First-principles data

Experimentally, MoSSe (P3m1) has an optical gap of 1.78 eV (film, 1 layer, 0 K, photoluminescence of the neutral exciton). We ran HSE06+D3(BJ) on MoSSe [Cm] and found that its theoretical E_gap is 1.4 eV.

We ran SevenNet-0 (machine-learned potential) on CN4Nb5 [R-3m] (remark: without LO-TO splitting) and found that its highest optical phonon frequency at Γ is 536 cm^-1.

We ran HSEsol on B8MnRe [P2/m] (constrained to the MnFeB8 lattice) and found that its theoretical E_gap is 0.0 eV.

When CoFe3 [Immm] ((010)-plane biaxial strain: +1.5%) is calculated with BEEF-vdW, the electronic DOS in a window of about ±0.2 eV centered on the Fermi energy is 0.476 states/eV per atom, the mean carrier speed at the Fermi energy is 4.614 10⁵ m/s, the spin polarization near the Fermi level is -32.69 % and the maximum atom-resolved spin moment is 2.680 μB.